DFT results

Crystal & Space group & Theory & Result & measured \\
\hline
alpha-potassium ytterbium tungstate & - & vdW-DF3-opt2 & net magnetic moment 0.1 μB/atom & - \\
B1 calcium sulfide & - & PBE & TO phonon at Γ 215 cm⁻¹ & zone-centre TO phonon = 229 cm⁻¹ \\
ZnEu₂BaO₅ & No. 62 & PBE0 & lattice constant a 12.504 Å; lattice constant b 5.770 Å; lattice constant c 7.192 Å & a = 7.179, b = 12.536, c = 5.791 Å (orthorhombic green phase (BaY2CuO5 type), (Pbnm setting, x-ray powder Rietveld refinement, on the paper's own axes) \\
cubic perovskite potassium manganese fluoride & - & PBE+D3 & isotropic shear modulus 27.0 GPa; isotropic Young's modulus 70.7 GPa; isotropic Poisson's ratio 0.309; elastic constant C11 107 GPa; elastic constant C12 39.4 GPa; elastic constant C13 39.4 GPa & shear modulus = 30.96 GPa (perovskite, single crystal, 298 K, Hill average of single-crystal constants, ultrasonic pulse), Poisson's ratio = 0.294 (cubic perovskite, 298 K, Hill average of single-crystal elastic constants, ultrasonic pulse), C11 = 115.3 GPa (perovskite, 293 K, sound velocity), C12 = 40.5 GPa (cubic, single crystal, Brillouin scattering) \\